Simulation summary

## Al₄ErTh [P6/mmm, hexagonal]
DFT-r2SCAN results
volume: 21.5 Å³/atom

## BaIn2O4 [Pnma]
r2SCAN+rVV10 results
binding energy of a hydrogen-like donor: 24.59 meV
orbital radius of a hydrogen-like donor: 21.3 Å
static permittivity that screens a point charge: 13.6

## rhombohedral LaOF [R-3m]
r2SCAN+rVV10 results
energy of formation: -4.08 eV/atom
measured: formation enthalpy = -1211 kJ/mol (powder, 298 K, oxide melt drop solution calorimetry)

## Cs₂O₂Pb (010) surface [P2₁/c, monoclinic]
r2SCAN+rVV10 results
surface energy: 0.18 J/m2

## Ba₃O₅SeY₂ [Pmm2, orthorhombic]
DFT-r2SCAN results
density: 5.55 g/cm³
energy above competing phases: 24 meV/atom
cohesive energy: 6.02 eV/atom

## K₂NaSb [P6₃/mmc, hexagonal]
DFT-r2SCAN results
energy of formation: -0.59 eV/atom

## Bi2Hg5Si4F36 [P-3]
DFT-r2SCAN results
volume: 13.3 Å³/atom

## CaNaO₉Sb₃ [R3̄, rhombohedral]
DFT-r2SCAN results
net moment: 0.00 μB/atom

## CuAlO2, doped with 10^15.8 cm⁻³ Mg, grown at 1100 °C with anion share 1 and copper share 0.5 and 10^−2 bar of hydrogen, annealed at 775 °C
VASP (PBEsol) results
remark: hydrogen from H2 or its compound with the anion, whichever gives it the lower chemical potential
log10 of the compensating charge per cm³: 16.72

## Ba₂P₂O₇ (dibarium diphosphate) [C2/c, monoclinic]
DFT-r2SCAN results
calculated least direct gap: 6.08 eV

## HfO2: polar orthorhombic HfO2 with 1 C, 1 Ti and 1 H added, and 1 Hf removed, in charge state +1, structure 0cb4e2
DFT-r2SCAN results
energy from the start: -2.23 eV

## Ga₂NiSm [Cmmm, orthorhombic]
DFT-r2SCAN results
remark: 4f levels left out
calculated band gap: 0.00 eV